{"formula": "CdHg4S5 (cadmium mercury sulfide)", "sg": "P3m1, trigonal", "xc": "DFT (PBEsol)", "density [g/cm³]": 7.029, "mean distance to the nearest neighbour [Å]": 2.543, "lattice constant a [Å]": 4.160, "lattice constant c [Å]": 33.89, "mean distance from the Hg site to its 4 nearest neighbours [Å]": 2.549}
{"formula": "SnHfSe2Te2", "sg": "P3m1, trigonal", "xc": "r2SCAN+rVV10", "volume [Å³ per atom]": 28.9}
{"formula": "GeSi4C5", "sg": "I-4, tetragonal", "case": "with the lattice vectors of SnSi4C5", "xc": "DFT (PBEsol)", "hole mass (harmonic mean over directions) [m_e]": 0.450}
{"formula": "SrHfO3", "sg": "Imma", "case": "-0.5% uniaxial strain along [100]", "xc": "AM05", "volume [Å³ per atom]": 13.5}
{"formula": "Cd5S3Se2", "sg": "R3m, rhombohedral", "xc": "DFT-LDA", "calculated band gap [eV]": 0.69}
{"formula": "MgZnO2 (magnesium zinc oxide)", "sg": "Pmn21, orthorhombic", "xc": "GW (G0W0 from PBE)", "calculated band gap [eV]": 3.41, "measured": "MgZnO2 (alloy, P63mc): band gap 4.5 eV (film)"}
{"formula": "ZrMoN2 (zirconium molybdenum nitride)", "sg": "P-3m1, trigonal", "case": "P-3m1 ordering, 62% unlike pairs", "xc": "SevenNet-l3i5 (machine-learned potential)", "volume [Å³ per atom]": 11.4}
{"formula": "L12 Ni3Fe", "sg": "Pm-3m", "xc": "DFT (PBE)", "bulk modulus [GPa]": 199}
{"formula": "epsilon-SnAg3", "sg": "Pmmn, orthorhombic", "case": "-2.4% (001) biaxial strain", "xc": "DFT (PBEsol)", "calculated band gap [eV]": 0.00, "measured": "unstrained SnAg3 (Pmmn): band gap 0 eV (a metal, no gap)"}
{"formula": "Zn2SSe", "sg": "P3m1, trigonal", "xc": "DFT (PBEsol)", "volume [Å³ per atom]": 20.8}
{"formula": "Al3NP2", "sg": "P3m1, trigonal", "case": "+3% (0001) biaxial strain", "xc": "GW (G0W0 from LDA)", "calculated band gap [eV]": 0.85}
{"formula": "RuWO5 (ruthenium tungsten oxide)", "sg": "P4/mmm, tetragonal", "xc": "vdW-DF-C09", "remark": "doubtful: it includes the strain energy of another functional's geometry", "formation energy [eV per atom]": -1.49}
{"formula": "TiGeO4", "sg": "Cmmm, orthorhombic", "xc": "GW (G0W0 from PBE)", "calculated band gap [eV]": 2.74}
{"formula": "PbSi9 (lead silicide)", "sg": "I-4, tetragonal", "case": "+3.6% shear, axes [110] and [001]", "xc": "DFT (PBEsol)", "calculated band gap [eV]": 0.21}
{"formula": "Ir8Ge3Si", "sg": "Pmm2, orthorhombic", "xc": "DFT (PBEsol)", "volume [Å³ per atom]": 14.1}
{"formula": "Cs3CoBr5 (cesium cobalt bromide)", "sg": "I4/mcm, tetragonal", "case": "-1% (001) biaxial strain", "xc": "DFT-LDA", "volume [Å³ per atom]": 34.6, "measured": "unstrained Cs3CoBr5 (I4/mcm): volume 37.39 Å³/atom (diffraction)"}
{"formula": "VFeCoGe (vanadium iron cobalt germanide)", "sg": "F-43m, cubic", "xc": "RPBE", "net magnetic moment [μB per atom]": 0.49, "measured": "VFeCoGe (alloy, Im-3m): saturation moment per atom 0.4481 μB (100 K, magnetization isotherm to 3 T)"}
{"formula": "intermetallic PdAgCu2", "sg": "P4/mmm, tetragonal", "xc": "DFT (PBEsol)", "lattice constant a [Å]": 3.934, "lattice constant c [Å]": 3.485, "density [g/cm³]": 10.51, "mean distance to the nearest neighbour [Å]": 2.628, "shortest distance from Cu to its first shell of neighbours [Å]": 2.628, "longest distance from Cu to its first shell of neighbours [Å]": 2.781}
{"formula": "NaAgS", "sg": "Pnma", "case": "at 8 GPa", "xc": "HSE06@PBE", "calculated band gap [eV]": 1.27}
{"formula": "HfPtS4 (hafnium platinum sulfide)", "case": "two-dimensional (2D) nanosheet, +0.5% in-plane biaxial strain", "xc": "DFT (PBE)", "electron affinity [eV]": 5.15}
{"formula": "FeSe2", "sg": "P-3m1", "xc": "DFT-LDA", "remark": "not the ground state; doubtful: it includes the strain energy of another functional's geometry", "energy relative to the Pnnm structure [meV/atom]": 216.0}
{"formula": "GeZrO3", "sg": "Pm-3m", "xc": "DFT (PBEsol)", "density [g/cm³]": 5.183, "mean distance to the nearest neighbour [Å]": 2.209, "lattice constant a [Å]": 4.079, "mean distance from the Zr site to its 6 nearest neighbours [Å]": 2.040}
{"formula": "beta-TiBr3", "case": "+2.4% (0001) biaxial strain", "xc": "PBE+D3(BJ)", "largest spin moment on one atom [μB]": 0.209, "energy relative to the unstrained cell [meV/atom]": 2.147, "mean in-plane stress, positive in tension [GPa]": 0.569}
{"formula": "La2RuAlO6 (lanthanum ruthenium aluminum oxide)", "sg": "Fm-3m, cubic", "xc": "DFT-LDA", "formation energy [eV per atom]": -3.09}